Calculated properties

formula, symmetry, system, method, remark, result, lab value
Nb5Sb4, "I4/m, no. 87", -, "the Boltzmann equation for a metal (r2SCAN, scaled by Ziman's formula, with PBEsol's spin-orbit correction)", -, "Ziman resistivity ρe-ph at T = 77 K (r²SCAN plus SOC correction, if any) 9.10 μΩ·cm", -
Ga3Se, "R-3m, no. 166", (10-14) slab, r2SCAN+rVV10, -, workfunction 4.28 eV, -
Zn(N3)2, C2, -, r2SCAN+rVV10, -, net spin moment 0.00 μB/atom, -
CuPt-ordered GaAs0.5P0.5, "R3m, no. 160", -, strained cells' stresses (r2SCAN+rVV10), -, longitudinal elastic modulus (AMSET input) 152 GPa, -
CuHgInTe3, "C2221, no. 20", -, r2SCAN with independent particles and HSE06's gap, -, polarization anisotropy of the absorption onset 0.06 eV; independent-particle electronic dielectric constant 10.55; photovoltaic efficiency limit for an absorber thickness of 500 nm 25.0 %; optical absorption coefficient α at 589 nm 12.43 per μm, -
Cu3TaSe3S, "R3m, no. 160", -, r²SCAN, -, formation enthalpy -0.63 eV/atom, -
CuGa3As2Te2, P-4m2, -, Boltzmann equation in r2SCAN, -, "proportion of κL due to wave-like phonon tunnelling at 300 K (Boltzmann equation, r2SCAN) 0.00 %; κL anisotropy (max/min) at 300 K from the r²SCAN phonon BTE 1.62; lowest directional κL at 300 K (r2SCAN) 9.40 W m-1 K-1; mean relative phonon linewidth at 300 K (BTE, r2SCAN) 0.70 %; average κL at 300 K (BTE, r2SCAN) 13.34 W m-1 K-1", -
CaScO(BO3), "Pnma, no. 62", -, r²SCAN, -, "lattice contribution to the thermal conductivity along a at 300 K (Boltzmann transport, r2SCAN functional) 2.53 W m-1 K-1; κph(300 K) parallel to b from the Peierls–Boltzmann equation at the r²SCAN level 4.24 W m-1 K-1; c-axis κ_lat at 300 K from first-principles Boltzmann transport (r²SCAN) 2.81 W m-1 K-1; thermal-conductivity-weighted median phonon mean free path at 300 K from r2SCAN BTE calculations 9.5 nm; isotope-pure κph at T = 300 K, averaged over directions (BTE, r2SCAN) 3.30 W m-1 K-1; τ_4ph⁻¹/τ_tot⁻¹ for heat-carrying modes (r2SCAN-BTE, T = 300 K) 13.8 %", -
La6MoO12, "R-3, no. 148", -, r²SCAN, -, modulus of rigidity (G) 54 GPa; E 141 GPa, -
WSeS, "P-3m1, no. 164", -, Boltzmann equation in r2SCAN+rVV10, -, "proportion of κL due to wave-like phonon tunnelling at 300 K (Boltzmann equation, r2SCAN) 0.04 %; κL anisotropy (max/min) at 300 K from the r²SCAN phonon BTE 50.05; minimum over directions of the lattice thermal conductivity κl at 300 K from r2SCAN Boltzmann transport 1.63 W m-1 K-1; mean relative phonon linewidth at 300 K (BTE, r2SCAN) 0.19 %; average κL at 300 K (BTE, r2SCAN) 54.81 W m-1 K-1", -
AgAuZn2, Fm-3m, -, r²SCAN, -, mean atomic volume 15.5 A^3/atom, volume 15.60 Å³/atom (diffraction)
Cu2ZnSnSeS3, "Cm, no. 8", (001) slab, r²SCAN, may be polar, surface formation energy 0.96 J m-2, -
Mn2Ni5Ge, "P4/mmm, no. 123", -, r²SCAN, -, modulus of rigidity (G) 71 GPa; E 187 GPa, -
Cd3ZnSe4, P-43m, -, Boltzmann equation in r2SCAN+rVV10, -, "proportion of κL due to wave-like phonon tunnelling at 300 K (Boltzmann equation, r2SCAN) 2.62 %; κL anisotropy (max/min) at 300 K from the r²SCAN phonon BTE 1.00; lattice thermal conductivity along the least conductive direction at 300 K (dispersion-corrected r2SCAN) 4.99 W m-1 K-1; mean relative phonon linewidth at 300 K (BTE, r2SCAN) 2.53 %; average κL at 300 K (BTE, r2SCAN) 4.99 W m-1 K-1", -
BaZnAsF, "P4/nmm, no. 129", "temperature: 300, carriers: electrons, doping: 19", AMSET in r2SCAN with spin-orbit coupling, -, electron mobility at 300 K (AMSET) 83 cm²/Vs; Seebeck coefficient calculated with AMSET at 300 K and an electron concentration of 10¹⁹ cm⁻³ -177 μV K⁻¹; n-type PF_max at 300 K calculated with AMSET 8.0 μW/(cm K²), -
SrGa12O19, "P63/mmc, no. 194", -, r2SCAN+rVV10, -, net spin moment 0.00 μB/atom, -
Ni7B3, P63mc, "wavelength: 633, thickness: 10", "r2SCAN, from the optical spectrum", -, intraband plasma energy ħω_p 3.07 eV, -
VSbO5, "C2/c, no. 15", -, r2SCAN+U, -, mean atomic volume 13.8 A^3/atom, -
beta-brass (CuZn), "Pm-3m, no. 221", -, isotropic Eliashberg theory in r2SCAN, -, Tc (isotropic Migdal–Eliashberg) 0.0 K, -
ordered Cd0.5Zn0.5Se0.5S0.5, "R3m, no. 160", -, r²SCAN, -, density 5.01 g/cm³; E_compound − E_competing phases 86 meV per atom; cohesive energy Ec 2.79 eV/atom, -
SrRu2, "Fd-3m, no. 227", start: r²SCAN, G0W0 from r2SCAN, -, "G0W0 electron lifetime at 2 eV 3.8 fs; single-shot GW inelastic MFP of excited electrons at 2 eV 1.4 nm; G0W0 hole lifetime at 2 eV 2.5 fs; hole λ_inel (2 eV, G₀W₀) 0.7 nm; single-shot GW inelastic MFP of excited electrons at 5 eV 0.6 nm", -
Ca2Y2Al4O11, Cm, -, r²SCAN, -, "lattice contribution to the thermal conductivity along a at 300 K (Boltzmann transport, r2SCAN functional) 2.72 W m-1 K-1; κph(300 K) parallel to b from the Peierls–Boltzmann equation at the r²SCAN level 3.16 W m-1 K-1; c-axis κ_lat at 300 K from first-principles Boltzmann transport (r²SCAN) 2.92 W m-1 K-1; thermal-conductivity-weighted median phonon mean free path at 300 K from r2SCAN BTE calculations 19.6 nm; isotope-pure κph at T = 300 K, averaged over directions (BTE, r2SCAN) 2.94 W m-1 K-1; τ_4ph⁻¹/τ_tot⁻¹ for heat-carrying modes (r2SCAN-BTE, T = 300 K) 11.5 %", -
SrZn2O3, Immm, -, r2SCAN0, -, calculated minimum direct energy gap 4.84 eV; density 6.09 g/cm³; E_compound − E_competing phases 31 meV per atom, -
La4AgTe3, "P2/c, no. 13", -, r2SCAN+rVV10, -, incompressibility 57 GPa, -
La2Pd2O7, "Fd-3m, no. 227", -, r²SCAN, -, incompressibility 178 GPa, -
Bi4O4Se3, "Amm2, no. 38", -, rev-vdW-DF2, -, density 8.62 g/cm³; E_compound − E_competing phases 39 meV per atom, -
scheelite-type CaSeO4, -, -, HSE06+D3, -, net spin moment 0.00 μB/atom, -
BiAlTeO6, "P312, no. 149", -, r2SCAN+rVV10, -, modulus of rigidity (G) 78 GPa; E 201 GPa, -
Pt4B3, "C2/c, no. 15", -, r²SCAN, -, "mean interband contribution to Im ε between 800 and 2500 nm 37.2; volume-normalized absorption cross-section of a small spherical particle in water, averaged over λ = 700–1350 nm 4.5 μm² per μm³; volume-normalized absorption cross-section of a small spherical particle in water, averaged over λ = 400–700 nm 14.9 μm² per μm³", -
ordered Zr0.5Ti1.5Ge, "I4mm, no. 107", -, r²SCAN, -, incompressibility 130 GPa, -
FeSi3, "P21/m, no. 11", "(010) slab, nonmagnetic calculation", r²SCAN, -, surface formation energy 1.61 J m-2, -
ordered Ga0.125Al0.875N, "Cm, no. 8", -, r²SCAN, -, electronic dielectric permittivity εel (r2SCAN meta-GGA) 4.34, -